Crystal & Space group & Theory & ε$_{∞}$ (r2SCAN) & experiment \\
\hline
BeGeAs$_{2}$ & I$\bar{4}$2d & DFT-r2SCAN & 11.13 & - \\
CsRu(CN)$_{3}$ & Fm$\bar{3}$m & DFT-r2SCAN & 4.09 & - \\
LiGaO$_{2}$ & I$\bar{4}$2d & DFT-r2SCAN & 3.13 & LiGaO2 (Pna21): electronic permittivity = 2.99 (along a, spectroscopic ellipsometry) \\
Li$_{2}$ZnAl$_{2}$(CN$_{2}$)$_{5}$ & C222 & DFT-r2SCAN & 2.89 & - \\
Bi2O3 & P-421c & DFT-r2SCAN & 5.97 & - \\
Cd$_{2}$InSbTe$_{2}$ & Pmn2$_{1}$ & DFT-r2SCAN & 9.48 & - \\
InS & P6$_{3}$/mmc & DFT-r2SCAN & 6.31 & - \\
Zn2SeS & P-4m2 & DFT-r2SCAN & 5.91 & - \\
ThGe$_{4}$S$_{6}$ & P$\bar{1}$ & DFT-r2SCAN & 8.23 & - \\
Zn2InPSe2 & P3m1 & DFT-r2SCAN & 7.42 & - \\
Zn$_{4}$B$_{6}$O$_{13}$ & I$\bar{4}$3m & DFT-r2SCAN & 3.11 & - \\
TlIn$_{3}$Te$_{4}$ & I422 & DFT-r2SCAN & 11.57 & - \\
RaPbF$_{6}$ & P2$_{1}$/c & DFT-r2SCAN & 2.67 & - \\
(NO)(PF$_{6}$) & P1 & DFT-r2SCAN & 2.26 & - \\
NaSi$_{3}$As$_{3}$ & Cmc2$_{1}$ & DFT-r2SCAN & 8.37 & - \\
Sb2S5 & P21212 & DFT-r2SCAN & 6.18 & - \\
Cs$_{4}$Te$_{3}$S$_{3}$ & P2$_{1}$ & DFT-r2SCAN & 5.18 & - \\
CaGaAl$_{3}$ON$_{4}$ & R3m & DFT-r2SCAN & 4.39 & - \\
Mg5Al6O14 & P-1 & DFT-r2SCAN & 2.92 & - \\
Ba(IO$_{3}$)$_{2}$ & Cc & DFT-r2SCAN & 3.62 & - \\
MgAs$_{2}$O$_{6}$ & P$\bar{3}$1m & DFT-r2SCAN & 3.45 & - \\
α-Al$_{2}$O$_{3}$ & R$\bar{3}$c & DFT-r2SCAN & 3.06 & electronic permittivity = 3.1 (single crystal, 300 K) \\
B4 MgS & - & DFT-r2SCAN & 3.76 & MgS (rock-salt, Fm-3m): electronic permittivity = 5.11 \\
LiAg$_{2}$VS$_{4}$ & Pmn2$_{1}$ & DFT-r2SCAN & 8.42 & - \\
BeSiO3 & Ibam & DFT-r2SCAN & 2.53 & - \\
CaAlB$_{3}$O$_{7}$ & Pc & DFT-r2SCAN & 2.95 & - \\
RbTaVO$_{5}$F & Cc & DFT-r2SCAN & 4.14 & - \\
NbON & Pbca & DFT-r2SCAN & 9.70 & - \\
GaZr$_{2}$NbO$_{8}$ & I$\bar{4}$2m & DFT-r2SCAN & 5.40 & - \\
BeTa$_{2}$O$_{6}$ & P4$_{2}$/mnm & DFT-r2SCAN & 5.07 & - \\
Na$_{2}$SbBr$_{5}$ & C2 & DFT-r2SCAN & 4.12 & - \\
Mg$_{2}$ZnF$_{6}$ & Cmmm & DFT-r2SCAN & 2.10 & - \\